crystal, symmetry, case, observed, functional, remark, average volume per atom [Å³/atom]
Co₂PdGeSi₂, P4/mmm, at 12 GPa, -, MS-PBEl, -, 11.5
CdHfPd₂, Fm3̄m, -, -, r2SCAN-L, -, 17.6
Rb₂NbBr₄I₂, I4/mmm, -, -, GGA-PBEsol, -, 34.5
Ga₂B₂P₃Sb, R3m, "(0001) biaxial strain, ε = +1.5%", -, r²SCAN, -, 18.0
In₆P₄AsSb, P3m1, -, -, GGA-PBEsol, -, 27.3
wurtzite InN, P63mc, -, volume = 15.39 Å³/atom (diffraction), SCAN, -, 15.5
Zr2MnZn, P4/mmm, -, -, GGA-PBEsol, -, 16.6
C₁₇H₁₀FN₃O₂, P1̄, at 1.5 GPa, "C17H10FN3O2 (P-1) at ambient pressure: volume = 10.26 Å³/atom (293 K, diffraction)", r2SCAN+D3(BJ), -, 8.9
SrPd₃Li₂, P6/mmm, -, -, GGA-PBEsol, -, 17.2
ZrIr, P4/mmm, -, ZrIr (Pm-3m): volume = 18.26 Å³/atom (diffraction), mBEEF, -, 17.3
In₆TeSe₂S₃, P3m1, -, -, DFT-LDA, -, 27.1
Mo₂CrN, P6₃/mmc, -, -, GGA-PBEsol, -, 12.2
Ti6SiC2, P-6, -, -, GGA-PBEsol, -, 12.5
C₉H₅N, P1̄, at 1 GPa, "C9H5N (P-1) at ambient pressure: volume = 11.28 Å³/atom (120 K, diffraction)", r2SCAN+D3(BJ), -, 10.0
BeMnTe2, I-42d, -, -, r²SCAN, not the ground state, 27.0
AlTe₂, P1̄, -, -, r2SCAN+D3(BJ), -, 33.1